In experiments on MgNi3C (Pm-3m), a = 3.806 Å (cubic antiperovskite, powder). MS2 predicts that MgNi3C in Pm-3m has a lattice constant a of 3.781 Å.